Computed values

formula  symmetry  functional  V/N [Å3/atom]  lab value
Ag8GaAl7S16  I-4  r²SCAN  21.2  -
Zr2CdAl  P4/mmm  r²SCAN  20.4  -
ScTe2  Immm  r2SCAN+rVV10  27.0  -
O8W3  Cmmm  r²SCAN  11.4  -
Cd3ZnSe4  P-43m  r²SCAN  27.2  -
thortveitite-type indium pyrosilicate  -  B3LYP  12.2  volume 11.89 Å³/atom (300 K, diffraction)
Ca3In2O6  Pmc2_1  r²SCAN  13.3  -
Pd3Sn2P  Cmc21  r²SCAN  18.2  -
Ni3Cu2Al  P-3m1  PBEsol  11.1  -
Au2La5Ni  Pbam  r2SCAN+rVV10  28.8  -
Li2NiSi  F-43m  r²SCAN  11.4  -
Cu18O36Sc17Y  P-3m1  r2SCANh  12.8  -